[BLYP+D3] In3GaSe2S2 [No. 160], +3% (0001) biaxial strain: volume = 29.1 Å³/atom
[GFN1-xTB (tight binding)] WSSe [No. 156], -1.5% [11-20] uniaxial strain: volume = 17.7 Å³/atom
[PBE+D4] trigonal Te [No. 152], -2.4% (0001) biaxial strain: volume = 31.1 Å³/atom [lab value: unstrained Te (P3121): volume = 33.94 Å³/atom (diffraction)]
[r²SCAN+D3(BJ)] In2CS [P3m1], +1% biaxial strain in the (0001) plane: volume = 21.0 Å³/atom
[DFT (LDA)] 6H-SiC [P63mc]: volume = 10.2 Å³/atom [lab value: volume = 10.36 Å³/atom (6-layer polytype, diffraction)]
[DFT-PBEsol] PbFe2ZrO6 [No. 123], at a pressure of 6 GPa: volume = 10.0 Å³/atom
[PET-MAD-S 1.6 (machine-learned potential)] In2GaAs3 [No. 119]: volume = 26.5 Å³/atom
[PET-MAD-S 1.6 (machine-learned potential)] NbW2 [I4/mmm]: volume = 16.6 Å³/atom
[PET-OMat-S+D3(BJ) (machine-learned potential)] hexagonal delafossite ScCuO2, +2.4% (10-10) biaxial strain: volume = 13.1 Å³/atom [lab value: unstrained ScCuO2 (P63/mmc): volume = 12.74 Å³/atom (290 K, diffraction)]
[GFN1-xTB (tight binding)] Mo6PbSe4S4 [No. 2]: volume = 21.0 Å³/atom
[r²SCAN+SOC] Na [Im-3m]: volume = 37.7 Å³/atom [lab value: volume = 37.71 Å³/atom (5 K, diffraction)]
[GFN1-xTB (tight binding)] SnGe [No. 44], +2.4% [010] uniaxial strain: volume = 28.5 Å³/atom